DFT results

## PbS in Cmcm, at 6 GPa
r2SCAN+rVV10 results
unit-cell parameter a: 3.996 Å
unit-cell parameter b: 11.12 Å
c-axis lattice parameter: 4.183 Å
crystallographic density Dx: 8.549 g/cc
⟨dNN⟩: 2.661 Å
shortest center-to-vertex distance in the Pb coordination polyhedron: 2.661 Å
measured: PbS (cubic, Fm-3m) at ambient pressure: density 7500 kg/m³ (299 K)

## Cu2CdGeSe2Te2 in C2, -1.6% biaxial strain in the (010) plane
HSE06 results
unit-cell parameter a: 12.73 Å
unit-cell parameter b: 6.111 Å
c-axis lattice parameter: 5.892 Å
crystallographic density Dx: 5.872 g/cc
⟨dNN⟩: 2.485 Å
shortest center-to-vertex distance in the Se coordination polyhedron: 2.396 Å

## Cd6TiO8 in Fm-3m, at 4 GPa
HSE06 results
unit-cell parameter a: 9.244 Å
crystallographic density Dx: 7.150 g/cc
⟨dNN⟩: 2.157 Å
shortest center-to-vertex distance in the Cd coordination polyhedron: 2.311 Å
d_max from Cd to its first coordination shell: 2.334 Å
dilatation ΔV/V: -2.735 %

## LuPt2Al2 in P4/nmm, +1% uniaxial strain along [110]
r²SCAN results
unit-cell parameter a: 4.099 Å
c-axis lattice parameter: 10.61 Å
crystallographic density Dx: 11.53 g/cc
⟨dNN⟩: 2.588 Å
shortest center-to-vertex distance in the Al coordination polyhedron: 2.417 Å
d_max from Al to its first coordination shell: 2.528 Å

## Au3Ag4 in I4/mmm
r²SCAN results
unit-cell parameter a: 3.453 Å
c-axis lattice parameter: 20.63 Å
crystallographic density Dx: 13.81 g/cc
⟨dNN⟩: 2.848 Å

## HfOI2 in R3m, at 0.5 GPa
HSE06+D3 results
unit-cell parameter a: 3.676 Å
c-axis lattice parameter: 24.08 Å
crystallographic density Dx: 7.925 g/cc
⟨dNN⟩: 2.598 Å
shortest center-to-vertex distance in the O coordination polyhedron: 2.122 Å
d_max from O to its first coordination shell: 2.122 Å

## HfMnAu6 in C2/m, +3.6% uniaxial strain along [010]
PBEsol results
unit-cell parameter a: 8.777 Å
unit-cell parameter b: 4.288 Å
c-axis lattice parameter: 8.264 Å
crystallographic density Dx: 17.16 g/cc
⟨dNN⟩: 2.801 Å
shortest center-to-vertex distance in the Hf coordination polyhedron: 2.849 Å

## ordered Cd0.2Zn0.8O in Immm
r²SCAN results
unit-cell parameter a: 3.065 Å
unit-cell parameter b: 4.433 Å
c-axis lattice parameter: 15.47 Å
crystallographic density Dx: 7.174 g/cc
⟨dNN⟩: 2.118 Å
shortest center-to-vertex distance in the Cd coordination polyhedron: 2.217 Å

## Ca2SnO4 (calcium orthostannate) in Pbam, +3% biaxial strain in the (010) plane
HSE06 results
unit-cell parameter a: 5.919 Å
unit-cell parameter b: 9.484 Å
c-axis lattice parameter: 3.364 Å
crystallographic density Dx: 4.623 g/cc
⟨dNN⟩: 2.166 Å
shortest center-to-vertex distance in the O coordination polyhedron: 2.012 Å
measured: Ca2SnO4 (Pbam): a = 5.754, b = 9.702, c = 3.266 Å (diffraction, on the paper's own axes)

## In5Ga3Se8 in P3m1, +2% uniaxial strain along [11-20]
r2SCAN+D3(BJ) results
unit-cell parameter a: 3.919 Å
c-axis lattice parameter: 33.19 Å
crystallographic density Dx: 5.258 g/cc
⟨dNN⟩: 2.568 Å
shortest center-to-vertex distance in the Se coordination polyhedron: 2.500 Å
d_max from Se to its first coordination shell: 2.629 Å

## C11H6ClO3P in P-1, at 1.5 GPa
r2SCAN+D3(BJ) results
unit-cell parameter a: 6.652 Å
unit-cell parameter b: 8.129 Å
c-axis lattice parameter: 9.720 Å
crystallographic density Dx: 1.884 g/cc
⟨dNN⟩: 1.247 Å
shortest center-to-vertex distance in the O coordination polyhedron: 1.201 Å

## Y4Ag2ZnGa in R-3m
r²SCAN results
unit-cell parameter a: 5.093 Å
c-axis lattice parameter: 25.01 Å
crystallographic density Dx: 6.264 g/cc
⟨dNN⟩: 3.091 Å
shortest center-to-vertex distance in the Zn coordination polyhedron: 3.120 Å
d_max from Zn to its first coordination shell: 3.126 Å

## rhombohedral La2MnNiO6 in R-3
r²SCAN results
unit-cell parameter a: 5.507 Å
c-axis lattice parameter: 13.19 Å
crystallographic density Dx: 7.011 g/cc
⟨dNN⟩: 2.021 Å

## Co3Cu3Sn2 in Pmmm, +2% uniaxial strain along [010]
PBEsol results
unit-cell parameter a: 3.756 Å
unit-cell parameter b: 3.856 Å
c-axis lattice parameter: 7.150 Å
crystallographic density Dx: 9.698 g/cc
⟨dNN⟩: 2.587 Å
shortest center-to-vertex distance in the Sn coordination polyhedron: 2.596 Å

## Sr2LaInTe4 in P2/m
r²SCAN results
unit-cell parameter a: 8.018 Å
unit-cell parameter b: 4.725 Å
c-axis lattice parameter: 8.312 Å
crystallographic density Dx: 5.234 g/cc
⟨dNN⟩: 3.289 Å
interaxial angle β in the conventional cell: 108.8 deg

## Au9AgIn2 in P4/mmm
r²SCAN results
unit-cell parameter a: 4.202 Å
c-axis lattice parameter: 12.31 Å
crystallographic density Dx: 16.12 g/cc
⟨dNN⟩: 2.924 Å